Computed values

Q: What does PET-OMat-S (machine-learned potential) give for Ni [Fm-3m]?
A: The V/N is 10.8 Å3/atom.
Experimentally, Ni (Fm-3m) has a volume of 10.94 Å³/atom (293 K, diffraction).

Task: estimate the MS2 result for zinc-blende GaAs [F-43m, No. 216].
Answer: Voigt-Reuss-Hill Poisson ratio ν_VRH 0.250, theoretical Vickers hardness (H_v, empirical model) 6.731 GPa, longitudinal acoustic velocity (polycrystalline average) 5.058 km s⁻¹, shear sound speed (polycrystalline) 2.921 km s⁻¹ and θ_D^el 339.6 K
Experiment gives GaAs (F-43m) a Poisson's ratio of 0.244 (isotropic average of measured elastic constants), a Knoop hardness of 750 kgf/mm², or 7.35 GPa (cubic, 298 K), a longitudinal speed of sound of 5.12 km/s, a transverse speed of sound of 3.35 km/s (single crystal, 300 K, piezoelectrically active shear mode) and a Debye temperature of 344 K (0 K).

Task: estimate the rev-vdW-DF2 result for BaZnF4 [Cmc21] (+1% uniaxial strain along [100]).
Answer: calculated smallest direct gap 4.602 eV

Task: estimate the DFT (LDA) result for VFe3N [P4/mmm, No. 123] ((110) biaxial strain, ε = -1.5%).
Answer: magnetic moment 0.53 μ_B/atom

Q: What does DFT-PBEsol give for ThCr2Si2-type BaFe2As2?
A: The lattice parameter a is 3.901 Å, the length of lattice vector c is 12.35 Å, the density is 7.047 g/cm³, the avg. NN distance r_NN is 2.499 Å, the shortest center-to-vertex distance in the Ba coordination polyhedron is 3.345 Å and the maximum distance from Ba to its first-shell neighbors is 4.284 Å.
In the lab, it shows a = 3.957, c = 12.969 Å (tetragonal ThCr2Si2-type, 175 K, neutron powder diffraction).

Q: What does DFT-r2SCAN give for NaLaHfPbO6 [F-43m]?
A: The V/N is 14.1 Å3/atom.

Task: estimate the r²SCAN+rVV10 result for InBAsSb [Pmm2].
Answer: mean density of states in a window of roughly ±0.2 eV centred on E_F 0.429 states/eV per atom and average Fermi velocity 6.624 10⁵ m/s

Q: What does DFT-PBEsol give for VTaO4 [P-4m2, No. 115] (pressurized to 2.5 GPa)?
A: The magnetic moment is 0.33 μ_B/atom.

Task: estimate the HSEsol result for ordered PtS0.5Se1.5 [P3m1, No. 156].
Answer: calculated E_g 0.00 eV

Task: estimate the PBE+SOC result for Ge3C [P-4m2].
Answer: mean density of states in a window of roughly ±0.2 eV centred on E_F 0.081 states/eV per atom

Task: estimate the DFT-HSE06 result for HgZnSSe [P3m1].
Answer: calculated E_g 0.83 eV

Q: What does DFT-PBEsol give for CeLuB6C6 [R3m]?
A: The V/N is 9.4 Å3/atom.

Task: estimate the PBE0@PBE result for ordered MoS1.5Se0.5 [P3m1, No. 156] ((0001) biaxial strain, ε = -3%).
Answer: calculated smallest direct gap 2.918 eV

Q: What does DFT-PBE give for ordered Mg0.5Cd0.25Zn0.25O [Pm, No. 6] (remark: doubtful)?
A: The ε_s is 8.4.

Task: estimate the DFT-PBE result for Mg2Cd3SeTe4 [R3m].
Answer: directionally averaged hole effective mass (harmonic mean) 0.259 mₑ

Q: What does vdW-DF-cx give for VN [P4/nmm, No. 129]?
A: The DOS at E_F is 0.753 states/eV per atom and the average Fermi velocity is 4.603 10⁵ m/s.

Task: estimate the SevenNet-l3i5 (machine-learned potential) result for La2YAl3O9 [P-3m1, No. 164] (uniaxially strained by +1.6% along [11-20]).
Answer: V/N 10.9 Å3/atom

Task: estimate the DFT-PBEsol result for ferroelectric orthorhombic ZrO2.
Answer: directionally averaged hole effective mass (harmonic mean) 1.930 mₑ

Q: What does DFT-PBE give for InGa3Al2N6 [Cm, No. 8]?
A: The directionally averaged hole effective mass (harmonic mean) is 0.550 mₑ.

Task: estimate the DFT-PBE result for ordered Sn0.2Si0.8C [P3m1, No. 156].
Answer: CBM effective mass 0.35 mₑ

Task: estimate the DFT-PBE result for alpha-quartz SiO2.
Answer: elastic stiffness c33 88.38 GPa, elastic stiffness c44 53.43 GPa, Voigt-Reuss-Hill Poisson ratio ν_VRH 0.035, longitudinal acoustic velocity (polycrystalline average) 5.948 km s⁻¹, shear sound speed (polycrystalline) 4.128 km s⁻¹ and θ_D^el 562.2 K
When it is measured, the C33 is 106.1 GPa (α (trigonal), single crystal, 298 K), the C44 is 57.94 GPa (alpha quartz, single crystal), the Poisson's ratio is 0.08 (α-quartz, isotropic average), the longitudinal speed of sound is 6.04 km/s (quartz), the transverse speed of sound is 4.09 km/s (295 K, Voigt-Reuss-Hill average of measured elastic constants) and the Debye temperature is 602 K (hexagonal, from elastic constants, from elastic data).

Q: What does DFT-PBE give for an atomically thin sheet of CuZnPCl (using the MnZnPCl cell parameters)?
A: The magnetic moment is 0.14 μ_B/atom.

Task: estimate the RPBE result for In2GaP3 [P3m1, No. 156] (remark: without LO-TO splitting).
Answer: highest optical phonon frequency at Γ 338 cm⁻¹

Task: estimate the DFT-PBE result for an atomically thin sheet of HfSSe.
Answer: ionization energy 5.69 eV